Simulation summary

thallium lead iodide (space group Cmcm, #63), geometry optimized at the r²SCAN+rVV10 level by HSE06 hybrid DFT -> calculated least direct gap 2.79 eV [expt.: band gap = 2.3 eV]
alpha-molybdenum disilicide (space group I4/mmm, #139) by PBE0 -> elastic constant C33 563 GPa, elastic constant C44 226 GPa, elastic constant C66 213 GPa [expt.: C33 = 514.5 GPa, C44 = 204.2 GPa, C66 = 193.6 GPa]
barium tetratitanate (space group Pmmn, #59) by r²SCAN+rVV10 -> calculated band gap 3.2 eV [expt.: band gap = 3.7 eV]
BaLa2In2S7 (space group Pbam) by B3LYP -> calculated band gap 2.7 eV
orthorhombic LaFeO3 (space group Pnma) by revPBE+D3 -> spin moment of Fe 3.57 μB [expt.: ordered moment = 4.4 μB (for Fe, 110 K, neutron powder diffraction)]
Cr2O3 (space group R-3c) by DFT (PBE) -> highest phonon at Γ with LO-TO splitting 643 cm⁻¹
rhombohedral bismuth selenide (space group R-3m, #166) by rVV10 -> calculated least direct gap 0.12 eV [expt.: band gap = 0.27 eV (tetradymite, 298 K)]
Cr2AlC MAX phase (space group P63/mmc) by vdW-DF-cx (remark: in its own antiferromagnetic order) -> magnetic moment 0.0 μB/atom
copper indium telluride (space group I-42d, #122) by rev-vdW-DF2 -> elastic constant C33 60.6 GPa, elastic constant C44 25.7 GPa, elastic constant C66 26.4 GPa
EuZnGeS4 (space group Fddd) by BLYP -> formation energy -1.0 eV/atom
Li₂ZnGe (space group F-43m, #216) by r²SCAN+rVV10 -> calculated least direct gap 1.05 eV
Cs2CO3 (space group P21/c) by SCAN -> formation energy -1.9 eV/atom [expt.: formation enthalpy = -1139.7 kJ/mol (298 K)]
Fe3C-type Pd₃Si by revPBE -> formation energy -0.6 eV/atom [expt.: formation enthalpy = -253 kJ/mol (298 K)]
VOCl (space group Pmmn), on the r2SCAN+U+rVV10 structure by LC-ωPBE -> calculated least direct gap 8.98 eV [expt.: band gap = 2.0 eV (bulk)]
K₃Mo₁₀O₃₀ (space group C2/m, #12) by HSEsol -> Debye temperature 382 K [expt.: K0.30MoO3 (alloy, C2/m): Debye temperature = 320 K (calorimetric, low-temperature specific heat)]
Ca2AlNbO6 (space group P21/c) by r2SCAN meta-GGA (remark: of the electrons alone, at long wavelengths) -> refractive index 2.06, birefringence 0.0162
Pb₇O₄(BO₃)Br₃ (space group C2/c, #15) by r2SCAN meta-GGA -> calculated band gap 2.3 eV
Ga₄SnS₇ (space group Pc, #7) by r2SCAN meta-GGA -> lattice constant a 7.314 Å, lattice constant c 12.517 Å, cell angle β 106.35 degrees [expt.: a = 7.269, b = 6.361, c = 12.408 Å (293 K, X-ray diffraction, on the paper's own axes)]
lithium tetraborate (space group I4₁cd, #110) by DFT-LDA (remark: of the electrons alone, at long wavelengths) -> refractive index 1.64, birefringence 0.0594 [expt.: refractive index = 1.5367 (single crystal, at 1529.58 nm, along c, 298 K), size of the birefringence = 0.055 (at 1014 nm)]
GdVO4 (space group I41/amd) by r²SCAN+D4 -> calculated band gap 3.4 eV
tungsten hexachloride (space group R-3, #148) by DFT (PBEsol) -> formation energy -0.9 eV/atom [expt.: formation enthalpy = -602.5 kJ/mol (298 K)]
cesium hydroxide (space group Cmc2₁, #36) by revPBE+D3 -> volume 20 Å³/atom
cobalt titanate (space group R-3, #148) by BLYP (remark: the highest of several in any direction) -> LO phonon at Γ 658 cm⁻¹
α-tellurium dioxide (space group P4₁2₁2, #92), with r2SCAN cell and atomic positions by r²SCAN0 -> calculated least direct gap 5.21 eV [expt.: smallest direct gap = 3.79 eV (alpha-TeO2 (paratellurite), powder, diffuse reflectance spectroscopy)]